Crystal & Symmetry & System & Functional & Remark & Result & lab value \\
\hline
BaLaNiSbO6 & Cm & at 2 GPa & DFT (r2SCAN) & doubtful & mean electron mass 1.07 electron masses & - \\
Hf3TaAl2C2 & P-3m1 & P-3m1 order with 17% unlike pairs & hybrid DFT (HSE06) & - & calculated band gap 0.00 eV & - \\
Ta$_2$Fe$_3$Ni & R$\bar{3}$m & spins parallel & r²SCAN+SOC & - & net moment 0.60 μB per atom & - \\
zinc orthosilicate phase II & - & -2% uniaxial strain along [001] & rigid-ion Morse (force field) & - & volume 11.3 Å³ per atom & unstrained Zn2SiO4 (R-3): volume 12.52 Å³/atom (diffraction) \\
Ta4Ni3 & P6/mmm & - & DFT (LDA) & - & density of states within about 0.2 eV of the Fermi level 0.886 states/eV per atom & - \\
CoGe2RuTi2 & Pmc2_1 & - & DFT (r2SCAN) & - & elastic Debye temperature 417.4 K & - \\
NaScPb$_2$O$_6$ & R3 & - & SevenNet-l3i5+D3(BJ) (machine-learned potential) & - & volume 13.4 Å³ per atom & - \\
BeCu2GeS4 & I-4 & - & GW (G0W0@r²SCAN) & - & calculated band gap 2.09 eV & - \\